Computed values

| Compound | Space group | System | Theory | Remark | Result | experiment |
|---|---|---|---|---|---|---|
| C4H7I2NSe2 | Cc | on the lattice of C4H7I2NS2 | DFT-HSE06 | - | calculated smallest direct gap 3.202 eV; hole mass (harmonic mean over directions) 4.085 m_e | - |
| Pt2Si | Fm-3m | - | vdW-DF3-opt1 | - | density of states within about 0.2 eV of the Fermi level 0.588 states/eV per atom; mean Fermi velocity 5.067 10⁵ m/s | - |
| TeSe$_{3}$O | P1 | (001) biaxial strain, ε = +3% | DFT-HSE06 | - | calculated band gap 1.82 eV | - |
| Cd8SeTe7 | Pmm2 | on the lattice of Hg8SeTe7 | DFT-HSE06 | - | calculated smallest direct gap 1.390 eV | - |
| ReW$_{2}$Te$_{4}$Se$_{2}$ | P3m1 | - | r2SCAN+rVV10 | doubtful | magnetic moment 0.03 μB/atom | - |
| Ni3AgSb2Bi | Cm | +0.75% uniaxial strain along [001] | DFT (LDA) | - | density of states within about 0.2 eV of the Fermi level 0.452 states/eV per atom | - |
| CdHg4Se5 | I-4 | - | DFT-r2SCAN | - | elastic constant C44 21.15 GPa; Poisson's ratio (Hill average) 0.374; longitudinal speed of sound in a polycrystal 3.057 km/s; transverse speed of sound in a polycrystal 1.371 km/s; elastic Debye temperature 149.0 K | - |
| Ta2Ni7 | C2/m | - | DFT-r2SCAN | - | lattice constant a 4.529 Å; lattice constant b 8.001 Å; lattice constant c 6.154 Å; density 12.05 g/cm³; mean distance to the nearest neighbour 2.378 Å; β of the conventional cell 107.3 ° | - |
| TiCrIrZn | F-43m | -3% uniaxial strain along [001] | DFT-PBEsol | - | magnetic moment 0.73 μB/atom | - |
| MoMg$_{3}$N$_{4}$ | Pmn2$_{1}$ | (010) biaxial strain, ε = +1.5% | BLYP | - | calculated band gap 3.07 eV | - |
| Pb6CdSnTe8 | P2/m | - | DFT-r2SCAN | - | density 7.688 g/cm³; mean distance to the nearest neighbour 3.183 Å; lattice constant a 7.919 Å; lattice constant b 4.566 Å; lattice constant c 15.14 Å; β of the conventional cell 100.0 ° | - |
| Cu$_{6}$SbSn | P$\bar{6}$m2 | - | SevenNet-l3i5 (machine-learned potential) | - | formation energy 0.04 eV/atom | - |
| fluorite-type SiO$_{2}$ | - | - | r2SCAN+D3(BJ) | - | volume 7.7 Å³/atom | SiO2 (P3221): volume = 12.55 Å³/atom (diffraction) |
| Hf$_{3}$Sc$_{2}$YN$_{6}$ | C2/m | (010) biaxial strain, ε = +2% | DFT-r2SCAN | - | volume 12.3 Å³/atom | - |
| Ag$_{3}$Mg$_{5}$ | Cmmm | - | MACE-MPA-0 (machine-learned potential) | - | volume 19.4 Å³/atom | - |
| ZnCr | Pm$\bar{3}$m | - | PBEsol+DMFT | - | largest lasting moment of a d shell in the paramagnet 3.599 μB; largest instantaneous moment of a d shell 3.806 μB | - |
| Zr3NbGa2C2 | P-3m1 | P-3m1 order with 17% unlike pairs | DFT-r2SCAN | - | volume 16.3 Å³/atom | - |
| Mg2Au2Ga | Fdd2 | - | DFT-r2SCAN | - | density of states within about 0.2 eV of the Fermi level 0.298 states/eV per atom; energy relative to the Immm structure 30.04 meV/atom | - |
| ordered Sn$_{1.5}$Si$_{1.5}$C$_{4}$ | R3m | - | DFT-r2SCAN | - | density 5.207 g/cm³; mean distance to the nearest neighbour 1.897 Å; lattice constant a 3.256 Å; lattice constant c 55.91 Å; mean distance from the Sn site to its 4 nearest neighbours 2.107 Å | - |
| WMo2S2Te4 | P3m1 | - | DFT-r2SCAN | doubtful: it includes the strain energy of another functional's geometry | formation energy -0.41 eV/atom | - |
| Mo$_{2}$WReSe$_{8}$ | Imm2 | - | rev-vdW-DF2 | - | volume 20.5 Å³/atom | - |
| BaNiBr6 | R-3m | - | PET-OMAD-S (machine-learned potential) | without LO-TO splitting | highest zone-center phonon 262 cm-1 | - |
| AlCd$_{2}$AgS$_{4}$ | Aem2 | - | mTASK | doubtful | hole mass (harmonic mean over directions) 0.897 m_e | - |
| AlCo$_{2}$Si$_{2}$ | P$\bar{3}$m1 | - | WC | - | density of states within about 0.2 eV of the Fermi level 0.293 states/eV per atom | - |
| Pb$_{2}$P$_{2}$O$_{7}$ | C2/m | - | DFT-HSE06 | - | electron effective mass 0.65 m_e | - |
| BaCaMnZn2As2O2 | I4mm | - | DFT-PBEsol | - | formation energy -1.33 eV/atom | - |
| Ca3In2O6 | I4/mmm | at 6 GPa | DFT-HSE06 | - | calculated smallest direct gap 3.524 eV; median energy of the optical transitions 9.244 eV | - |
| TaCl$_{4}$ | C2/m | - | r2SCAN+rVV10 | - | mean distance from the Ta site to its 6 nearest neighbours 2.417 Å | - |
| TeO$_{2}$ | Fdd2 | - | revM06 | - | calculated band gap 6.64 eV | TeO2 (amorphous): optical gap = 3.44 eV |
| ordered Ti$_{0.5}$Zr$_{0.5}$O$_{2}$ | C2/m | -1.5% strain applied along the [001] axis | DFT-r2SCAN | - | volume 13.3 Å³/atom | - |
| tetragonal HfMgTi₂P₂ | I4mm | - | PBEsol+DMFT | - | largest lasting moment of a d shell in the paramagnet 0.216 μB; largest instantaneous moment of a d shell 1.653 μB; mass enhancement of the quasiparticles 1.138 | - |
| BeTe | F$\bar{4}$3m | -1.2% strain applied along the [110] axis | GLLB-SC | - | calculated band gap 2.95 eV | unstrained BeTe (zinc blende, F-43m): band gap = 2.8 eV (300 K, indirect, optical reflection) |